Calculated properties

SrHI<sub>3</sub>O<sub>9</sub> [P2<sub>1</sub>/c, #14]
functional: RPBE
remark: it relaxed far from the starting structure
cell volume per atom: 18.1 Å³ per atom

Heusler Co<sub>2</sub>TiSn [Fm-3m, #225]
functional: RPBE
cell volume per atom: 14.5 Å³ per atom
experimental value: volume = 13.96 Å³/atom (diffraction)

orthorhombic ZnGeN2 [Pna21]
functional: r²SCAN+D4
cell volume per atom: 11.2 Å³ per atom
experimental value: volume = 11.40 Å³/atom (diffraction)

OsO2 [P42/mnm]
functional: vdW-DF-cx
cell volume per atom: 10.6 Å³ per atom
experimental value: volume = 10.75 Å³/atom (diffraction)

rock-salt AgCl
functional: DFT (PBEsol)
cell volume per atom: 20.2 Å³ per atom
experimental value: volume = 21.33 Å³/atom (diffraction)

In<sub>4</sub>Te<sub>3</sub> [Pnnm, #58]
functional: r²SCAN0
cell volume per atom: 33.1 Å³ per atom
experimental value: volume = 31.62 Å³/atom (diffraction)

NaCl-type BaS
functional: r²SCAN+D4
cell volume per atom: 32.9 Å³ per atom
experimental value: volume = 32.58 Å³/atom (diffraction)

tetragonal BaTiO<sub>3</sub> [P4mm, #99]
functional: vdW-DF-cx
cell volume per atom: 12.7 Å³ per atom
experimental value: volume = 12.81 Å³/atom (298 K, diffraction)

BiTeI [P3m1, #156]
functional: optB88-vdW
cell volume per atom: 39.0 Å³ per atom

hexagonal LaBr<sub>3</sub>
functional: B3LYP
cell volume per atom: 33.9 Å³ per atom
experimental value: volume = 30.98 Å³/atom (diffraction)

BaPd(IO<sub>3</sub>)<sub>4</sub> [P1, #1]
functional: DFT (r2SCAN)
cell volume per atom: 16.9 Å³ per atom
experimental value: volume = 16.60 Å³/atom (293 K, diffraction)

L12 YPt<sub>3</sub> [Pm-3m, #221]
functional: PET-MAD (a learned potential that was trained on r²SCAN), at its own relaxed structure and not DFT's
cell volume per atom: 17.3 Å³ per atom
experimental value: volume = 16.93 Å³/atom (diffraction)

YAu<sub>2</sub> [I4/mmm, #139]
functional: DFT (PBE)
cell volume per atom: 21.3 Å³ per atom

double perovskite Ba<sub>2</sub>YbTaO<sub>6</sub>
functional: DFT-LDA
cell volume per atom: 14.2 Å³ per atom
experimental value: volume = 14.77 Å³/atom (diffraction)

K<sub>3</sub>CdB<sub>5</sub>O<sub>10</sub> [P2<sub>1</sub>/c, #14]
functional: PBE+D3
cell volume per atom: 14.0 Å³ per atom
experimental value: volume = 13.75 Å³/atom (296 K, diffraction)

Tl<sub>2</sub>Hg<sub>3</sub>S<sub>4</sub> [C2/c, #15]
functional: r²SCANh
cell volume per atom: 26.9 Å³ per atom
experimental value: volume = 25.07 Å³/atom (293 K, diffraction)

CdCr<sub>2</sub>Se<sub>4</sub> spinel
functional: PBE0
cell volume per atom: 22.5 Å³ per atom
experimental value: volume = 22.07 Å³/atom (diffraction)

NdB<sub>6</sub> [Pm-3m, #221]
functional: optB86b-vdW
cell volume per atom: 10.1 Å³ per atom
experimental value: volume = 10.05 Å³/atom (diffraction)

yttrium iron garnet (Y<sub>3</sub>Fe<sub>5</sub>O<sub>12</sub>)
functional: revPBE
cell volume per atom: 12.2 Å³ per atom
experimental value: volume = 11.85 Å³/atom (diffraction)

LuCo<sub>3</sub>B<sub>2</sub> [P6/mmm, #191]
functional: BLYP
cell volume per atom: 11.0 Å³ per atom
experimental value: volume = 10.77 Å³/atom (diffraction)

T′-Nd<sub>2</sub>CuO<sub>4</sub> [I4/mmm, #139]
functional: RPBE
cell volume per atom: 14.4 Å³ per atom
experimental value: volume = 13.53 Å³/atom (diffraction)

Na<sub>2</sub>Ti<sub>2</sub>Sb<sub>2</sub>O [I4/mmm, #139]
functional: DFT (PBEsol)
cell volume per atom: 19.9 Å³ per atom
experimental value: volume = 20.40 Å³/atom (diffraction)

Cs<sub>2</sub>Hg<sub>3</sub>S<sub>4</sub> [Ibam, #72]
functional: revPBE+D3
cell volume per atom: 29.6 Å³ per atom
experimental value: volume = 29.19 Å³/atom (293 K, diffraction)

hcp Tm [P6<sub>3</sub>/mmc, #194]
functional: vdW-DF2
cell volume per atom: 31.5 Å³ per atom
experimental value: volume = 30.10 Å³/atom (diffraction)

Mo<sub>2</sub>S<sub>3</sub> [P2<sub>1</sub>/m, #11]
functional: r²SCAN+D3
cell volume per atom: 16.4 Å³ per atom
experimental value: volume = 16.48 Å³/atom (diffraction)

Heusler Pd<sub>2</sub>HfAl [Fm-3m, #225]
functional: r²SCANh
cell volume per atom: 16.2 Å³ per atom

HgIn2Te4 [I-42m]
functional: MS2
cell volume per atom: 35.0 Å³ per atom
experimental value: HgIn2Te4 (I-4): volume = 33.81 Å³/atom (diffraction)

rhombohedral Sb [R-3m]
functional: rev-vdW-DF2
cell volume per atom: 31.3 Å³ per atom
experimental value: volume = 30.20 Å³/atom (diffraction)

distorted inverse spinel LiCuVO<sub>4</sub>
functional: RPBE
remark: it relaxed far from the starting structure
cell volume per atom: 13.3 Å³ per atom
experimental value: volume = 10.29 Å³/atom (diffraction)

TaNi3 [P21/m]
functional: BEEF-vdW
cell volume per atom: 12.5 Å³ per atom
experimental value: TaNi3 (Pmmn): volume = 12.22 Å³/atom (diffraction)

ZrB12 [Fm-3m]
functional: PBE+D3
cell volume per atom: 7.6 Å³ per atom
experimental value: volume = 7.81 Å³/atom (140 K, diffraction)

Y<sub>3</sub>Sc<sub>2</sub>Al<sub>3</sub>O<sub>12</sub> [Ia-3d, #230]
functional: DFT-LDA
cell volume per atom: 11.3 Å³ per atom
experimental value: volume = 11.55 Å³/atom (diffraction)